- Ag2 F4 Zn1 in No. 55: GGA-PBEsol mean atomic volume 13 Å^3/atom
- I4 Pd1 Rb1 Tl1 in No. 47: HSE06 computed smallest direct band-gap energy Eg,dir 1.68 eV, computed band gap with SOC 1.53 eV
- GaAlSe3 in C2/m: rev-vdW-DF2 formation energy -0.7 eV atom⁻¹
- C3 Ta2 Th2 in No. 12: GGA-PBEsol incompressibility 178 GPa
- Ba7 Hf4 O15 in No. 139: r2SCAN+rVV10 mean atomic volume 16 Å^3/atom
- Gd1 Lu1 O4 Rb2 in No. 10: r2SCAN+rVV10 ρ_calc 7.04 g/cm³, decomposition energy ΔEd (compound minus competing phases) 8 meV/atom, atomisation energy per atom 5.71 eV atom⁻¹
- CaPd2O5 in Cmcm: r²SCAN total magnetic moment per atom 0.0 μ_B/atom
- Al1 Ba2 O6 Ta1 in No. 186: HSE06 total magnetic moment per atom 0.0 μ_B/atom
- calcium ferrite-type MgAl2O4 in Pnma: r2SCAN+rVV10 mean atomic volume 8 Å^3/atom; vs experiment: MgAl2O4 (Fd-3m): volume 9.42 Å³/atom (diffraction)
- Cs1 O8 Pd2 Rh2 in No. 63: r²SCAN incompressibility 49 GPa
- Ca1 F4 Hg1 in No. 123: r2SCAN+rVV10 mean atomic volume 14 Å^3/atom
- Ba4 I5 Sb1 in No. 71: HSEsol total magnetic moment per atom 0.0 μ_B/atom